First-principles data

compound  symmetry  system  measured  method  enthalpy of formation [eV per atom]
hexagonal TaFeB  P-62m, #189  spin-paired calculation  -  r²SCAN  -0.50
orthorhombic CsAg2TaS4  Ama2, #40  -  -  r²SCAN+rVV10  -0.91
CsAs3O6  P-3m1  -  -  r²SCAN+rVV10  -1.41
Ni2Mn3V3O12  R3  -  -  r²SCAN+rVV10  -2.19
BaTiN2  I-42d  -  -  HSEsol  -1.42
monoclinic nickel trifluoride (NiF3)  C2/m, #12  -  -  r²SCAN+U  -1.82
tetragonal WMnB2  I41md, #109  -  -  r²SCAN  -0.42
hexagonal K2Cu4Te3  P-62m, #189  -  -  r²SCAN+rVV10  -0.37
monoclinic TlCuPdPtO4  C2/m, #12  -  -  HSE06+D3  -0.57
orthorhombic Ba2CaZr2O7  Cmc21, #36  -  -  r²SCAN  -3.43
rhombohedral Li2LuYTe4  R-3m, #166  -  -  HSE06  -1.48
monoclinic Cs2PbCrCl6  C2/c, #15  -  -  r²SCAN+U+rVV10  -1.77
TlCdVO4  Cc  -  -  PBEsol  -1.71
BaNi5Ge3  Cmcm  -  -  r²SCAN  -0.40
orthorhombic Ta3Ir5  Cmmm, #65  -  -  PBE  -0.60
monoclinic Mg(OH)2·H2O  P21, #4  -  -  r²SCAN+D3  -1.54
cubic Cs2CdFe(CN)6  Fm-3m, #225  -  -  r²SCAN+rVV10  -0.20
rhombohedral LiHoS2  R-3m, #166  -  -  PBE  -1.87
trigonal BiPt3Se5  P31m, #157  -  -  r²SCAN  -0.43
rhombohedral lithium bismuthide (Li3Bi)  R3m, #160  -  Li3Bi (Fm-3m): formation enthalpy -234 kJ/mol  r²SCAN  -0.61
monoclinic LaSbOSe2  P21/m, #11  -  -  HSE06  -1.79
Tl2CoMnCl6  P4/mmm  -  -  r²SCAN+U+rVV10  -1.28
CsCu2VSe4  Ama2  -  -  PBEsol  -0.71
monoclinic lutetium oxychloride (LuOCl)  C2/m, #12  -  LuOCl (R-3m): formation enthalpy -987.3 kJ/mol (solution calorimetry in 1.000 N HCl)  r²SCAN+rVV10  -3.22
monoclinic Ra2OI2  Cm, #8  -  -  r²SCAN+rVV10  -2.29
orthorhombic vanadium(III) phosphate (VPO4)  Pmn21, #31  -  -  r²SCAN+rVV10  -2.53
trigonal Li5C3S2  P-3m1, #164  -  -  PBE  -0.71
monoclinic Sr2CuAlO4  P21/m, #11  -  -  r²SCAN+rVV10  -2.67
FeAl(PO4)2  P1  -  -  r²SCAN+U  -2.56
SrP4O11  P1  -  -  r²SCAN  -2.44
tetragonal Mn2SiO6  P42/mnm, #136  -  -  r²SCAN  -2.29
lepidocrocite-type vanadium(III) oxyhydroxide  Cmc21, #36  -  -  r²SCAN+U+rVV10  -2.00